First-principles data

monoclinic PdS6Cl2 (space group P2_1/c) by an optimally tuned hybrid (PBE-based, with a spin-orbit correction) -> computed energy difference ΔE_g between the smallest direct and fundamental band gaps using the optimally tuned (OT) hybrid 0.06 eV
RbKBi2O6 (space group R-3) by DFT (r2SCAN) -> ρ_calc 5.98 g cm⁻³, formation energy ΔE_cp relative to the most competing phases 0 meV atom⁻¹, energy of cohesion 3.60 eV per atom
tetragonal Rb2MgCl4 (space group I4/mmm) by DFT (r2SCAN) -> ε_elec from r2SCAN 2.51
hexagonal BaYGa4 (space group P6/mmm) by DFT (PBE) -> computed band gap 0.0 eV
tetragonal NaHf3Pd5 (001) (space group I4mm), a different cut by r²SCAN+rVV10 -> surface energy γ 0.8 J/m²
tetragonal PaPO (space group P4/nmm) by DFT (r2SCAN) -> G 71 GPa, Young's modulus 187 GPa
hexagonal Cu4AuSc5O10 (space group P6_3/mmc) by hybrid DFT (HSE06) -> enthalpy of formation -2.5 eV per atom
Si: the Si(001) surface with 1 B and 1 C added, structure 4a8a51 by PBEsol -> energy difference ΔE with respect to the starting configuration 0.28 eV
YFeCoSi2 (space group I-4m2), (001) surface by learned potential, on a structure that it relaxed and DFT didn't -> MLIP adsorption energy E_ads of H at the MLIP-relaxed geometry -0.30 eV, MLIP adsorption energy E_ads of N at the MLIP-relaxed geometry -1.33 eV, ΔE_ads(H*) − ΔE_ads(N*) (MLFF energies, MLFF-optimised structures) 1.04 eV
cubic Ti3ZnC (space group Pm-3m) by DFT (r2SCAN) -> magnetic moment 0.0 μB/atom
Y3CuAg2In3 (space group P-62m), (11-21) surface by RPBE (remark: on the YAg side of (11−21), nearest to Y) -> activation barrier E_a for dissociating gaseous N2 on the surface, calculated with the RPBE functional 0.58 eV, RPBE activation energy for N2* dissociation 0.72 eV, DFT-RPBE energy of side-by-side N2 dissociation products -0.48 eV
tetragonal RbPd2S2 (101) (space group I4/mmm) by DFT (r2SCAN) -> work function Φ 4.8 eV
orthorhombic CsNO2 (cesium nitrite) (space group Imm2) by r²SCAN+rVV10 -> magnetic moment 0.0 μB/atom
tetragonal CaRuSiH (102) (space group P4/nmm) by r²SCAN+rVV10 -> surface energy γ 1.3 J/m²
NaSrAs (space group P-62m), interstitial H by r²SCAN+rVV10, against HSE06's band edges -> donor depth below E_c 0.81 eV, interstitial hydrogen acceptor energy E_A − E_V 0.80 eV, deepest defect level measured from the nearest band edge 0.80 eV
monoclinic NiRh2Sb3Te3 (space group P2_1/c) by DFT (r2SCAN) -> ρ_calc 8.17 g cm⁻³, formation energy ΔE_cp relative to the most competing phases 32 meV atom⁻¹, energy of cohesion 3.75 eV per atom, electronic density of states at the Fermi level N(E_F) 0.40 per eV per atom
rhombohedral Lu3SbS6 (0001) (space group R3) by r²SCAN+rVV10 -> surface energy γ 0.5 J/m²
tetragonal TiCuGe2 (space group P4/nmm) by DFT (PBEsol) -> computed band gap 0.0 eV
tetragonal Ta2Be (space group I4/mcm) by DFT (r2SCAN) -> computed band gap 0.0 eV
orthorhombic LaNiGe2 (001) (space group Cmcm), without spin polarization by DFT (r2SCAN) -> surface energy γ 1.1 J/m²
TiC on nitride planes Al·Al·Al·Al·Al·Al·Al·Al·Al·Al·Al·Al·Al·Al on GaN at −1% strain, In in channel plane 2 by DFT (PBEsol) (remark: planes in order from the GaN) -> sheet electron density 20.7 10¹²/cm², avg. barrier height 2.20 eV, minimum nitride-plane buckling 0.58 Å, depth of the channel electron gas 3.60 Å, subband splitting ΔE 0.934 eV
tetragonal BaIr2Ga2 (102) (space group P4/nmm) by DFT (PBE) -> work function Φ 3.6 eV
orthorhombic Cs2Ag2ZrTe4 (space group C222) by hybrid DFT (HSE06) -> computed band gap 2.0 eV
tetragonal Pd4PtSbP (space group P4/mmm) by DFT (r2SCAN) -> enthalpy of formation -0.4 eV per atom
Ba3PN (space group P21/c), (100) surface by r²SCAN+rVV10 -> surface energy γ 0.5 J/m²
Hf3Be4H (space group Imm2) by DFT (r2SCAN) -> enthalpy of formation -0.2 eV per atom
hexagonal ScRh3B2 (space group P6/mmm) by DFT (r2SCAN) -> magnetic moment 0.0 μB/atom
monoclinic YBiO4 (110) (space group C2/c) by r²SCAN+rVV10 (remark: may be polar) -> surface energy γ 1.4 J/m²
alpha-cesium antimony chloride (space group P-3m1) by r²SCAN+rVV10 -> cell volume per atom 32 Å^3/atom [experiment: Cs3Sb2Cl9 (P321): volume 33.68 Å³/atom (diffraction)]
gallium-doped germanium grown at 600 °C with a dopant concentration of 10^19.95 cm⁻³ by HSE (25% exact exchange in Si, 33% in Ge) -> thermal ionisation energy of the acceptor 0.00983 eV
ZnBeS2 (space group Pna21) by a fit to the RPA's screening (on r²SCAN's bands) -> screening parameter μ 1.31 Å⁻¹
tetragonal Hg5Ga2Te8 (space group P-4m2) by DFT (PBE) -> magnetic moment 0.0 μB/atom